First-principles data

orthorhombic Sr2Fe2O5 (Fmmm) was studied in r2SCANh, where its site magnetic moment (max.) equals 3.86 μB, its saturation magnetic polarisation Js equals 0.00 T and its energy change from FM to the most stable non-FM ordering equals -193 meV per magnetic atom. Measurements on Sr2Fe2O5 (Pnma) find an ordered moment of 4.5 μB (for Fe, 77 K).

Within r²SCAN, monoclinic ordered Sc3Te0.5Se1.5 (P21/m) (remark: the magnetic order is undecided) is found to have a site magnetic moment (max.) of 0.23 μB, a saturation magnetic polarisation Js of 0.04 T, an absolute spin polarisation at the Fermi level of 17 % and an energy change from FM to the most stable non-FM ordering of 0.0 meV per magnetic atom.

Within r2SCAN+rVV10, tetragonal Sc5Ga2Sb (I4/mcm) is found to have a site magnetic moment (max.) of 0.30 μB, a saturation magnetic polarisation Js of 0.14 T, an absolute spin polarisation at the Fermi level of 69 % and an energy change from FM to the most stable non-FM ordering of 9 meV per magnetic atom.

Y27CN26 (Fm-3m) was studied in r2SCANh (remark: the magnetic order is undecided), where its site magnetic moment (max.) equals 0.31 μB and its saturation magnetic polarisation Js equals 0.01 T.

Within HSE06, monoclinic YTi7Si8O28 (C2) is found to have a site magnetic moment (max.) of 0.72 μB, a saturation magnetic polarisation Js of 0.02 T and an energy change from FM to the most stable non-FM ordering of -3 meV per magnetic atom.

Within r2SCAN+U, trigonal Mn2HfSe6 (P-3m1) (remark: the magnetic order is undecided) is found to have a site magnetic moment (max.) of 3.80 μB, a saturation magnetic polarisation Js of 0.32 T, an absolute spin polarisation at the Fermi level of 96 % and an energy change from FM to the most stable non-FM ordering of 0.0 meV per magnetic atom.

YTaGe (P4/nmm) was studied in r²SCAN, where its site magnetic moment (max.) equals 0.22 μB, its saturation magnetic polarisation Js equals 0.12 T, its absolute spin polarisation at the Fermi level equals 31 % and its energy change from FM to the most stable non-FM ordering equals 10 meV per magnetic atom.

FeB-type EuCu was studied in r²SCAN, where its site magnetic moment (max.) equals 6.86 μB, its saturation magnetic polarisation Js equals 1.73 T, its absolute spin polarisation at the Fermi level equals 28 % and its energy change from FM to the most stable non-FM ordering equals 20 meV per magnetic atom.

Within r2SCAN+rVV10, triclinic Pb15NbTe24 (P1) is found to have a site magnetic moment (max.) of 1.71 μB, a saturation magnetic polarisation Js of 0.00 T and an energy change from FM to the most stable non-FM ordering of -3 meV per magnetic atom.

α-NiMoO4 (C2/m) was studied in r2SCAN+U (remark: the magnetic order is undecided), where its site magnetic moment (max.) equals 1.69 μB, its saturation magnetic polarisation Js equals 0.32 T and its energy change from FM to the most stable non-FM ordering equals 0.0 meV per magnetic atom. As measured, it has an ordered moment of 1.45 μB (for Ni, 1.5 K, neutron powder diffraction).

Within r²SCAN, monoclinic Ce2Ru3Ir3B4 (P2/m) (remark: the magnetic order is undecided) is found to have a site magnetic moment (max.) of 0.72 μB, a saturation magnetic polarisation Js of 0.12 T, an absolute spin polarisation at the Fermi level of 54 % and an energy change from FM to the most stable non-FM ordering of 9 meV per magnetic atom.

monoclinic Y4Co4Ga (C2/m) was studied in r²SCAN (remark: the magnetic order is undecided), where its site magnetic moment (max.) equals 1.39 μB, its saturation magnetic polarisation Js equals 0.22 T, its absolute spin polarisation at the Fermi level equals 3 % and its energy change from FM to the most stable non-FM ordering equals 0.0 meV per magnetic atom.

Within r²SCAN, tetragonal MnCoAl (I4mm) is found to have a site magnetic moment (max.) of 3.54 μB, a saturation magnetic polarisation Js of 1.51 T, an absolute spin polarisation at the Fermi level of 100 % and an energy change from FM to the most stable non-FM ordering of 51 meV per magnetic atom.

Sc5GeAs2 (Pnma) was studied in r2SCAN+rVV10 (remark: the magnetic order is undecided), where its site magnetic moment (max.) equals 0.15 μB, its saturation magnetic polarisation Js equals 0.06 T, its absolute spin polarisation at the Fermi level equals 0.00 % and its energy change from FM to the most stable non-FM ordering equals 2 meV per magnetic atom.

tetragonal AlTa2O6 (P42/mnm) was studied in r2SCAN+rVV10, where its site magnetic moment (max.) equals 0.18 μB, its saturation magnetic polarisation Js equals 0.00 T and its energy change from FM to the most stable non-FM ordering equals -11 meV per magnetic atom.

Within HSE06, Ba2La4CuPtO10 (Cmmm) (remark: the magnetic order is undecided) is found to have a site magnetic moment (max.) of 0.68 μB, a saturation magnetic polarisation Js of 0.04 T and an energy change from FM to the most stable non-FM ordering of 0.0 meV per magnetic atom.

tetragonal MnRhAl2 (I4/mmm) was studied in r²SCAN, where its site magnetic moment (max.) equals 3.37 μB, its saturation magnetic polarisation Js equals 0.00 T, its absolute spin polarisation at the Fermi level equals 0.00 % and its energy change from FM to the most stable non-FM ordering equals -121 meV per magnetic atom.

Within HSEsol, triclinic Y3Ru(PO4)4 (P1) is found to have a site magnetic moment (max.) of 3.45 μB, a saturation magnetic polarisation Js of 0.00 T and an energy change from FM to the most stable non-FM ordering of -4 meV per magnetic atom.

Within r²SCAN, rhombohedral NaNiAsO4 (R-3) is found to have a site magnetic moment (max.) of 1.66 μB, a saturation magnetic polarisation Js of 0.00 T and an energy change from FM to the most stable non-FM ordering of -7 meV per magnetic atom.

orthorhombic Fe5Pt6Ge (Immm) was studied in r²SCAN, where its site magnetic moment (max.) equals 3.31 μB, its saturation magnetic polarisation Js equals 1.22 T, its absolute spin polarisation at the Fermi level equals 58 % and its energy change from FM to the most stable non-FM ordering equals 32 meV per magnetic atom.

tetragonal Cu16Cd7FeO32 (I-4) was studied in r2SCAN+U (remark: the magnetic order is undecided), where its site magnetic moment (max.) equals 4.08 μB, its saturation magnetic polarisation Js equals 0.08 T, its absolute spin polarisation at the Fermi level equals 39 % and its energy change from FM to the most stable non-FM ordering equals 2 meV per magnetic atom.

orthorhombic YFe4Ge2 (Pnnm) was studied in r²SCAN, where its site magnetic moment (max.) equals 2.71 μB, its saturation magnetic polarisation Js equals 1.08 T, its absolute spin polarisation at the Fermi level equals 13 % and its energy change from FM to the most stable non-FM ordering equals 17 meV per magnetic atom. When YFe4Ge2 (Pnnm) is measured, the ordered moment is 0.63 μB (polycrystal, for Fe, 1.5 K, neutron powder diffraction).

Within r2SCANh, tetragonal Ba24Ge7ReO40 (I-4m2) (remark: the magnetic order is undecided) is found to have a site magnetic moment (max.) of 1.00 μB and a saturation magnetic polarisation Js of 0.03 T.

Within r2SCAN+rVV10, monoclinic FeTaNb2Se10 (Pm) (remark: the magnetic order is undecided) is found to have a site magnetic moment (max.) of 2.73 μB, a saturation magnetic polarisation Js of 0.09 T, an absolute spin polarisation at the Fermi level of 35 % and an energy change from FM to the most stable non-FM ordering of 1 meV per magnetic atom.

monoclinic La24Al7RhO48 (Cm) was studied in HSE06 (remark: the magnetic order is undecided), where its site magnetic moment (max.) equals 1.00 μB and its saturation magnetic polarisation Js equals 0.02 T.

cubic NaCaMnH6 (F-43m) was studied in r2SCAN+rVV10, where its site magnetic moment (max.) equals 1.53 μB, its saturation magnetic polarisation Js equals 0.00 T and its energy change from FM to the most stable non-FM ordering equals -4 meV per magnetic atom.

Within r²SCAN, rhombohedral CsMn4S8 (R-3m) (remark: the magnetic order is undecided) is found to have a site magnetic moment (max.) of 3.45 μB, a saturation magnetic polarisation Js of 0.17 T, an absolute spin polarisation at the Fermi level of 42 % and an energy change from FM to the most stable non-FM ordering of -13 meV per magnetic atom.

rhombohedral TiVO3 (R-3) was studied in r2SCAN+U, where its site magnetic moment (max.) equals 2.06 μB, its saturation magnetic polarisation Js equals 0.00 T and its energy change from FM to the most stable non-FM ordering equals -211 meV per magnetic atom.

triclinic MgCr2F12 (P-1) was studied in r2SCAN+U+rVV10 (remark: the magnetic order is undecided), where its site magnetic moment (max.) equals 0.84 μB, its saturation magnetic polarisation Js equals 0.13 T and its energy change from FM to the most stable non-FM ordering equals 0.0 meV per magnetic atom.

rhombohedral Mg24Zn7NiTe32 (R3m) was studied in r2SCAN+rVV10 (remark: the magnetic order is undecided), where its site magnetic moment (max.) equals 1.41 μB, its saturation magnetic polarisation Js equals 0.01 T and its energy change from FM to the most stable non-FM ordering equals 0.0 meV per magnetic atom.

Within r²SCAN, hexagonal MnNb3S6 (P6322) is found to have a site magnetic moment (max.) of 4.13 μB, a saturation magnetic polarisation Js of 0.27 T, an absolute spin polarisation at the Fermi level of 54 % and an energy change from FM to the most stable non-FM ordering of 13 meV per magnetic atom.

Within r2SCAN+rVV10, PtSb15Si16Te48 (P1) is found to have a site magnetic moment (max.) of 0.31 μB, a saturation magnetic polarisation Js of 0.00 T and an energy change from FM to the most stable non-FM ordering of -2 meV per magnetic atom.